Computed values

We ran r²SCAN on a Pb_Y center in ordered YSc₁.₅In₁.₅N₄ (C2/m, no. 12) (site fraction 1/4) and found that its a-axis length is 10.40 angstrom, its b-axis lattice constant is 4.690 angstrom, its unit cell dimension c is 9.407 angstrom, its average distance from the dopant site to its 6 nearest neighbors is 2.421 angstrom and its change in cell volume per atom is 0.773 %.
We ran HSE06 on ordered In₀.₂Al₀.₈P₀.₆Sb₀.₄ (R3m, no. 160) and found that its mean atomic volume is 24.8 Å3/atom.
We ran vdW-DF2 on a neutral Nb vacancy (8-fold site) in Ti4Nb3Pd (Pmmm) (32-atom cell, from the pure elements) (remark: doubtful: it includes the strain energy of another functional's geometry) and found that its E_f is 1.01 eV.
When the Cs₂F₄Hg(001) surface (I4/mmm, no. 139) (film thickness 21.4 Å) is calculated with PBEsol, the calculated direct gap E_g,dir is 3.322 eV.
We ran HISS on PdPt3Si4 (Pm) and found that its density of states N(E) averaged over approximately E_F ± 0.4 eV is 0.185 states/eV per atom and its excess enthalpy over a mechanical mixture of Pnma PtSi and Pnma PdSi is -7.018 meV/atom.
We ran r²SCAN on Sn substituting for Ge (site 2 of 2) in Mo12PtGe3 (Pmmm) (1 in 6) and found that its a-axis length is 4.964 angstrom, its b-axis lattice constant is 4.973 angstrom, its unit cell dimension c is 9.940 angstrom, its average distance from the dopant site to its 12 nearest neighbors is 2.822 angstrom and its change in cell volume per atom is 1.210 %.
We ran r2SCAN+D3(BJ)-ATM on CuC₄N₂H₄Cl₂ (C2/m, no. 12) and found that its mean atomic volume is 11.4 Å3/atom. Experimentally, it has a volume of 11.66 Å³/atom (293 K, diffraction).
We ran PET-OMAD-S (machine-learned potential) on Ga₂IrSc (P2₁/m, no. 11) (remark: without LO-TO splitting) and found that its ω_max(Γ) is 229 1/cm.